When Sr2CoO3Cl (P4/nmm) is measured, the ordered moment is 2.82 μB (for Co, 3 K, neutron powder diffraction). Within DFT-r2SCAN, Sr2CoO3Cl (space group P4/nmm) (spins ferromagnetic) (remark: doubtful: the run may have ended in a false, metastable or unconverged electronic or spin state) is found to have an electronic DOS in a window of about ±0.4 eV centered on the Fermi energy of 0.446 states/eV per atom, a spin polarization around the Fermi energy of -70.82 % and a maximum spin magnetic moment on a single atom of 2.517 μ_B.
Within DFT-PBEsol, rhombohedral Ni₂Ru₆Sc₃Mg (space group No. 160) (on the lattice of YSc3Ru6Ni2) is found to have an electronic DOS in a window of about ±0.4 eV centered on the Fermi energy of 0.891 states/eV per atom.
Within rVV10, Pd2Ni (space group I4/mmm) (spins ferromagnetic) is found to have an electronic DOS in a window of about ±0.4 eV centered on the Fermi energy of 1.464 states/eV per atom, a spin polarization around the Fermi energy of -51.98 % and a maximum spin magnetic moment on a single atom of 0.881 μ_B.
Within DFT-r2SCAN, Ag3TeSe4 (space group Cmmm) (+1% uniaxial strain along [001], other dimensions held) (remark: doubtful) is found to have an electronic DOS in a window of about ±0.4 eV centered on the Fermi energy of 0.449 states/eV per atom.
Within TM, BaBiO3 (space group Pm-3m) (remark: doubtful: the cells may differ in a second way, such as a distortion that only some of them made, so their differences needn't come from the stated change) is found to have an electronic DOS in a window of about ±0.4 eV centered on the Fermi energy of 0.148 states/eV per atom.
Within r2SCAN+SOC, orthorhombic Ru₆NbTi₅ (space group No. 71) is found to have an electronic DOS in a window of about ±0.4 eV centered on the Fermi energy of 0.398 states/eV per atom.
Within DFT-r2SCAN, orthorhombic AlPdLa (space group No. 62) is found to have an electronic DOS in a window of about ±0.4 eV centered on the Fermi energy of 0.437 states/eV per atom.
monoclinic Ni₂Ru₂CoRh (space group No. 8) (at 8 GPa) was studied in DFT-r2SCAN, where its electronic DOS in a window of about ±0.4 eV centered on the Fermi energy equals 1.143 states/eV per atom, its spin polarization around the Fermi energy equals -8.87 % and its maximum spin magnetic moment on a single atom equals 1.980 μ_B.
Within vdW-DF2, trigonal CrWSi₄C₆ (space group No. 156) is found to have an electronic DOS in a window of about ±0.4 eV centered on the Fermi energy of 0.260 states/eV per atom, a spin polarization around the Fermi energy of 9.17 % and a maximum spin magnetic moment on a single atom of 1.946 μ_B.
Mn3NbZn8 (space group P3m1) was studied in DFT (LDA), where its electronic DOS in a window of about ±0.4 eV centered on the Fermi energy equals 0.608 states/eV per atom and its spin polarization around the Fermi energy equals -41.31 %.
Within DFT-PBEsol, orthorhombic TaSn₂VO₈ (space group No. 71) is found to have an electronic DOS in a window of about ±0.4 eV centered on the Fermi energy of 0.295 states/eV per atom, a spin polarization around the Fermi energy of 77.80 %, a Voigt–Reuss–Hill shear modulus of 90.55 GPa, a Young's modulus (Voigt–Reuss–Hill average) of 236.7 GPa, a maximum spin magnetic moment on a single atom of 1.471 μ_B and a Voigt-Reuss-Hill Poisson ratio ν_VRH of 0.307.
Within DFT (LDA), tetragonal GaTlIr₂Fe₂Hf₂ (space group No. 115) is found to have an electronic DOS in a window of about ±0.4 eV centered on the Fermi energy of 0.500 states/eV per atom.
trigonal Sn₄TaS₁₀ (space group No. 164) was studied in r2SCAN+rVV10, where its electronic DOS in a window of about ±0.4 eV centered on the Fermi energy equals 0.152 states/eV per atom.
rhombohedral Pd₇Ta₆ (space group No. 166) (on the lattice of Ta6Ni7) was studied in DFT-r2SCAN, where its electronic DOS in a window of about ±0.4 eV centered on the Fermi energy equals 0.762 states/eV per atom, its Voigt–Reuss–Hill shear modulus equals 156.3 GPa, its Young's modulus (Voigt–Reuss–Hill average) equals 422.5 GPa, its C11 equals 771.4 GPa, its C12 equals 366.3 GPa and its C13 equals 317.9 GPa.
Within r2SCAN+SOC, Ti3GaN2 (space group P63/mmc) (at 10 GPa) is found to have an electronic DOS in a window of about ±0.4 eV centered on the Fermi energy of 0.447 states/eV per atom.
MnCo2Pd9 (space group P4/mmm) (on the lattice of MnCo2Ni9) was studied in HSE03, where its electronic DOS in a window of about ±0.4 eV centered on the Fermi energy equals 0.433 states/eV per atom, its spin polarization around the Fermi energy equals -37.37 % and its maximum spin magnetic moment on a single atom equals 4.050 μ_B.